Computed values

With r2SCAN+rVV10, we obtain for ZrVF6 in Fm-3m a theoretical density of 3.18 g/cm³, a ΔE vs. competing phases of 32 meV atom⁻¹ and an atomization energy per atom of 5.70 eV per atom. Calculations on Si2O3(SO4) in C2 with r2SCAN0 yield a formation energy per atom of -2.33 eV per atom. With r2SCAN+rVV10, we obtain for F3Tl2 in P21/c, monoclinic a total magnetic moment per atom of 0.00 Bohr magnetons per atom. With r²SCAN, we obtain for AlBeU in C2/m, monoclinic a formation energy per atom of -0.03 eV per atom. Calculations on AgCl2Cs in Cmcm, orthorhombic with HSEsol yield a calculated E_gap of 3.65 eV. As measured, it has a band gap of 4.17 eV (powder, UV-vis absorption). With r²SCAN, we obtain for VMnB in P-62m a theoretical density of 6.85 g/cm³, a ΔE vs. competing phases of 69 meV atom⁻¹, an atomization energy per atom of 5.24 eV per atom and a density of states at the Fermi level of 0.28 per eV per atom. Calculations on Mn4Pt9Au3 in Pm-3m with r²SCAN yield a formation energy per atom of -0.44 eV per atom. With r2SCAN+U, we obtain for BFNi2O3 in Pna21, orthorhombic a theoretical density of 4.89 g/cm³ and a ΔE vs. competing phases of 2 meV atom⁻¹.